- half-Heusler sodium zinc antimonide (F$\bar{4}$3m): DFT (LDA) volume 22 Å³/atom [measured: NaZnSb (P4/nmm): volume = 24.61 Å³/atom (diffraction)]
- triclinic Au$_2$CuGa$_3$Sn$_3$Zr$_3$ (P$\bar{1}$), under biaxial strain of -2% in the (010) plane: HISS density of states within about 0.4 eV of the Fermi level 0.300 states/eV per atom, energy relative to the unstrained cell 8.525 meV/atom, mean in-plane stress, positive in tension -3.512 GPa
- rhombohedral Cl$_6$In$_2$LaNa (R3): DD-PBE0 calculated smallest direct gap 5.678 eV
- orthorhombic AsGaIn$_3$P$_3$ (Amm2), under biaxial strain of +3% in the (001) plane: GW (G0W0@r2SCAN) calculated smallest direct gap 0.896 eV
- cubic PtSiTi (F$\bar{4}$3m), at 3 GPa: DSH calculated smallest direct gap 2.571 eV
- monoclinic AuSn$_2$ (C2/c): hybrid DFT (HSE06) density of states within about 0.2 eV of the Fermi level 0.368 states/eV per atom
- tetragonal CrTi$_4$ (I4/m): HSE12s (remark: without LO-TO splitting) highest zone-center phonon 312 cm-1
- wolframite InTaO4 (P2/c), -0.5% biaxial strain in the (001) plane: DFT (r2SCAN) calculated smallest direct gap 4.459 eV
- orthorhombic AgSc$_4$Sn$_4$Zn$_3$ (Imm2): PET-OMAD-S (machine-learned potential) lowest optical phonon at the zone centre (negative if imaginary) -65.57 cm⁻¹
- monoclinic Se$_6$TaTe$_2$Ti$_3$ (P2/m): DFT (r2SCAN) density of states within about 0.4 eV of the Fermi level 0.431 states/eV per atom
- monoclinic MoS$_4$V (Pm): SCAN+rVV10 volume 17 Å³/atom
- orthorhombic Al$_3$InSb$_4$ (Pmm2), uniaxial [100] strain of -0.8%: hybrid DFT (HSE06) calculated smallest direct gap 1.586 eV
- hexagonal Pt$_5$Sr (P6/mmm), biaxially strained by +2.4% in the (10$\bar{1}$0) plane, cell otherwise fixed: CHGNet 0.3.0 (machine-learned potential) (remark: without LO-TO splitting) highest zone-center phonon 143 cm-1
- monoclinic AsCl$_2$IZn$_3$ (Pm), with the lattice vectors of Zn$_3$PCl$_2$I: GLLB-SC calculated band gap 2.2 eV
- trigonal K$_6$O$_2$S (P$\bar{3}$1m), at 1.5 GPa: PET-OMat-S (machine-learned potential) volume 29 Å³/atom
- Mn2N (P63/mmc), +3.6% biaxial strain in the (0001) plane: vdW-DF density of states within about 0.2 eV of the Fermi level 0.910 states/eV per atom, energy relative to the unstrained cell 36.83 meV/atom, mean in-plane stress, positive in tension 16.97 GPa
- FeCo2Ge (P4/mmm): hybrid DFT (HSE06) calculated band gap 0.0 eV
- BaAg2GaGe (I4mm): DFT-PBEsol density of states within about 0.2 eV of the Fermi level 0.412 states/eV per atom, shear modulus (Hill average) 29.60 GPa, Young's modulus (Hill average) 77.07 GPa, elastic constant C11 117.5 GPa, elastic constant C12 20.27 GPa, elastic constant C13 53.50 GPa
- tetragonal AlPd$_2$ (I4/mmm): DFT (r2SCAN) calculated band gap 0.0 eV
- Ti2Ge (P4/nmm): r2SCAN+SOC density of states within about 0.2 eV of the Fermi level 0.845 states/eV per atom
- monoclinic AuCNO (P2$_1$/m): rev-vdW-DF2 volume 16 Å³/atom
- trigonal Cu$_3$Ge$_2$Ir$_4$ (P$\bar{3}$m1): DFT-PBEsol volume 13 Å³/atom
- trigonal HfSe$_3$TeZr (P3m1), biaxially strained by +2% in the (0001) plane, cell otherwise fixed: rVV10 calculated band gap 0.0 eV
- orthorhombic silicon disulfide: DFT (LDA) (remark: without LO-TO splitting) highest zone-center phonon 622 cm-1 [measured: highest zone-centre phonon = 630 cm⁻¹ (bulk chain structure of edge-sharing tetrahedra, Raman)]